Formula; Space group; Case; Theory; Remark; Result; expt.
rhombohedral PbSc2ZrO6; R32; -; PW91; -; calculated smallest direct gap 2.384 eV; -
monoclinic Ge2V3O8; P2_1/c; -; r2SCAN; -; net spin moment 0.54 Bohr magnetons per atom; -
orthorhombic Ba2CoVO6; Pmm2; -; PBEsol; -; "average DOS within approximately ±0.2 eV of the Fermi level 0.274 states/eV per atom; near-EF spin polarization -55.33 %; maximum local spin moment 2.192 Bohr magnetons"; -
ζ′-Ag2Ga; -; pressure: 3 GPa; PBEsol; doubtful; electronic density of states at the Fermi level N(EF) 0.332 states/eV per atom; -
orthorhombic FeCoPdNi; Pmmm; -; PW91; -; net spin moment 1.41 Bohr magnetons per atom; FeCoPdNi (alloy, Fm-3m): saturation moment per atom = 1.453 μB (50 K, isothermal magnetization)
Pd4GeV; P-6m2; -; MACE-MPA-0 (machine-learned potential); -; V/N 15.1 Å³ per atom; -
tetragonal NbW3; P4/mmm; applied [100]–[001] shear of +3%; PBEsol; -; "average DOS within approximately ±0.2 eV of the Fermi level 0.384 states/eV per atom; average vF 7.958 10⁵ m/s; energy difference ΔE with respect to the unstrained lattice 5.871 meV/atom; shear stress component 3.764 GPa"; -
Zr2AlC MAX phase; -; under uniaxial strain of +1% in the [0001] direction, other dimensions fixed; r2SCAN; -; "mean nearest-neighbor separation 2.494 angstrom; shortest Zr–X distance (X in the first shell) 2.299 angstrom; d_max from Zr to its first coordination shell 2.299 angstrom"; -
WSSe; -; sheet; PBEsol; doubtful; CBM effective mass 0.62 m0; -
cubic perovskite lead titanate; -; -; PBEsol; -; calculated smallest direct gap 1.557 eV; -
trigonal ordered WS1.75Se0.25; P3m1; +1.6% isotropic strain within the (0001) plane; PBE+D3(BJ); without LO-TO splitting; highest optical phonon frequency at Γ 427 cm⁻¹; -
rock-salt vanadium nitride; -; -; TPSS; -; ΔEf -1.02 eV per atom; formation enthalpy = -52 kcal/mol (298 K)
tetragonal ordered Hf0.5Zr0.5N; P4/mmm; -; RPBE; -; ΔEf -1.55 eV per atom; -
tetragonal germanium; I4/mmm; initial space group I4/mmm; RPBE; doubtful: it includes the strain energy of another functional's geometry; ΔE vs. the cubic diamond phase 357.2 meV/atom; -
orthorhombic CoCu; Pmmn; -; PBEsol; -; lowest zone-centre optic mode frequency (negative when imaginary) 136.1 cm⁻¹; -
orthorhombic Co3Fe5; Cmm2; pressure: 12 GPa; LDA (VWN); -; net spin moment 1.94 Bohr magnetons per atom; -
monoclinic ordered Hf0.5Zr0.5TaSe4; P2/m; +1.5% isotropic strain within the (001) plane; r2SCAN+D3(BJ); -; "d_max from Zr to its first coordination shell 2.693 angstrom; strain perpendicular to the (001) plane -0.680 %"; -
monoclinic ordered Sn0.375Ge0.625Se0.875Te0.125; Pm; -; rev-vdW-DF2; -; V/N 25.6 Å³ per atom; -
InGa2P2As; Imm2; -; PBE+D3(BJ); doubtful: it includes the strain energy of another functional's geometry; ΔEf -0.28 eV per atom; -
monoclinic Ni3In2Bi2; C2/m; +1.5% isotropic strain within the (100) plane; r2SCAN; -; "d_max from Bi to its first coordination shell 3.001 angstrom; strain perpendicular to the (100) plane -1.618 %"; -
orthorhombic Ta3TiSi8; C222; [010] axis strained uniaxially by -2.4%; WC; -; V/N 14.2 Å³ per atom; -
orthorhombic HfSnO4; Cmmm; -; LAK; -; calculated smallest direct gap 3.226 eV; -
WSeTe; P63mc; -1.5% biaxial strain in the (0001) plane; optB88-vdW; -; "energy difference ΔE with respect to the unstrained lattice 6.148 meV/atom; average in-plane stress (σxx + σyy)/2 (tensile > 0) -2.828 GPa"; -
orthorhombic calcium carbonate; Ama2; +1% isotropic strain within the (001) plane; PBE; -; calculated smallest direct gap 4.891 eV; -
orthorhombic Ba2ZnSb2; Ibam; +1% isotropic strain within the (001) plane; mBJ; -; calculated band gap 0.85 eV; -
chalcopyrite magnesium silicon phosphide; -; +3% isotropic strain within the (001) plane; mBJ; -; CBM effective mass 0.40 m0; -
trigonal zinc silicon nitride; P3m1; (0001) in-plane biaxial strain of +2.4%, no out-of-plane cell relaxation; PET-OMat-S (machine-learned potential); -; "energy difference ΔE with respect to the unstrained lattice 14.71 meV/atom; average in-plane stress (σxx + σyy)/2 (tensile > 0) 8.716 GPa"; -
hexagonal InBN2; P-6m2; -; LDA; doubtful: the cell is unstable against strain in DFT; "stiffness matrix element C11 -2346 GPa; stiffness matrix element C12 2980 GPa; stiffness matrix element C13 83.27 GPa; stiffness matrix element C33 44.80 GPa; stiffness matrix element C44 44.37 GPa"; -
trigonal Sc2Ge2Se2S3; P3m1; (0001) in-plane biaxial strain of +1%, no out-of-plane cell relaxation; PBEsol0; doubtful: it includes the strain energy of another functional's geometry; energy difference ΔE with respect to the unstrained lattice 10.45 meV/atom; -
LaRh3B; Pm-3m; -; PBEsol; without LO-TO splitting; highest optical phonon frequency at Γ 487 cm⁻¹; -
trirutile-type nickel tantalate; -; non-spin-polarized; PBE; doubtful: it includes the strain energy of another functional's geometry; relative energy E_rel (FM-initialized state taken as zero) 800.1 meV per Ni atom; -
ferrotapiolite (iron(II) tantalate); -; spin-polarized, FM; r2SCAN; -; "lattice parameter a 4.773 angstrom; length of lattice vector c 9.147 angstrom; theoretical density 8.186 g/cm^3; mean nearest-neighbor separation 1.994 angstrom"; FeTa2O6 (tapiolite, P42/mnm): a = 4.745, c = 9.21 Å (single crystal, natural mineral), density = 7.9 g/cm³